Ag3SbS2Se2 (#5) by r²SCAN => average distance from Se to its 4 nearest neighbors 2.634 Å
P2Se (#11) by r2SCAN+D3(BJ) => minimum first-shell coordination distance d_min of Se 2.314 Å, longest Se–X distance (X = first-shell neighbor) 2.314 Å
CaSnO2S (#99) by LAK => CBM effective mass 0.22 m₀
Y2RuAgC (#123) by optB88-vdW => cell volume per atom 19 Å³/atom
β-SrSi2 (#141) by r²SCAN => e-ph resistivity at 300 K (I ∥ ab) 26.62 micro-ohm cm, phonon-induced electrical resistivity in the c direction at 300 K 52.44 micro-ohm cm, e-ph coupling constant 0.387, electronic mean free path at T = 300 K 8.080 nm
TaMo2 (#227) by PBEsol => heat of formation 0.1 eV/atom
SnTe (#166), +1.5% biaxial (0001) strain at constant perpendicular cell length by LDA (VWN) => calculated energy band gap 0.0 eV; vs experiment: unstrained SnTe (rock salt, Fm-3m): band gap = 0.18 eV
Hg4BeSeTe4 (#160) by N12 => lowest Γ-point phonon frequency excluding acoustic modes (imaginary reported as negative) 17.69 1/cm
V4As2CN (#164) by PET-OMAD-S (machine-learned potential) => cell volume per atom 11 Å³/atom
HfCu4Au (#216), same cell size and shape as HfNi4Au by HSE06 => calculated energy band gap 0.0 eV
ordered Sn0.25Si0.75 (#160), (0001)-plane biaxial strain: +1.6% by r²SCAN => perpendicular strain ε_⊥ along the (0001) normal -0.639 %
NbVPt8 (#65) by r²SCAN => lowest Γ-point phonon frequency excluding acoustic modes (imaginary reported as negative) 55.90 1/cm
Y3Ru2In (#123) by PBEsol => N(E) within ~0.2 eV of E_F 0.510 states/eV per atom, direction-averaged Drude plasma frequency 5.117 eV, unscreened plasma energy in the basal plane 5.242 eV, bare c-axis plasma frequency ω_p,c 4.856 eV, (ρλ)_avg over directions 12.07 10⁻¹⁶ Ω m², in-plane ρ_0 × λ (⊥ c) 11.59 10⁻¹⁶ Ω m²
Ge2As2Te5 (P-3m1), -2.25% uniaxial strain along [11-20], other dimensions held by SCAN (remark: doubtful: the gap is so narrow that the bands may be crossed or inverted) => calculated minimum vertical band gap 0.294 eV
RbScS2 (P63/mmc) by PBEsol => cell volume per atom 23 Å³/atom; vs experiment: RbScS2 (R-3m): volume = 23.98 Å³/atom (293 K, diffraction)
Pb3Sn3Se2Te4 (#12), (010)-plane biaxial strain: +1.5% by r2SCAN0 => calculated energy band gap 1.2 eV